DFT results

Compound	Symmetry	System	Method	Result	observed
CsLiSnN2	P-4m2	-0.5% biaxial strain in the (001) plane	WC	calculated smallest valence-to-conduction band gap at the same k-point 0.839 eV	-
ZnNi4Zr	F-43m, No. 216	under uniaxial strain of +1.6% in the [001] direction	DFT (LDA)	average volume per atom 12.1 Å³/atom	-
Sn3Na	Pm-3m, No. 221	under uniaxial strain of +1.2% in the [001] direction	PW91	density of states within about 0.2 eV of the Fermi energy 0.435 states/eV per atom	-
O3-CoNaO2	-	-	DFT-PBE	m_h* (harmonic average over directions) 4.346 m_0	-
Mg3AsH3	Pm-3m, No. 221	-	HSE06@PBE	calculated smallest valence-to-conduction band gap at the same k-point 3.150 eV	-
Ni5S8	C2/m, No. 12	-	DFT-PBEsol	density of states within about 0.4 eV of the Fermi energy 0.577 states/eV per atom	-
C15 Al2Sc	Fd-3m, No. 227	-	DFT-PBE	K_0 88 GPa	-
ideal beta-cristobalite GeO2	-	-	HSEsol	calculated E_g 4.93 eV	GeO2 (rutile, P42/mnm): band gap = 4.68 eV (10 K, optical absorption)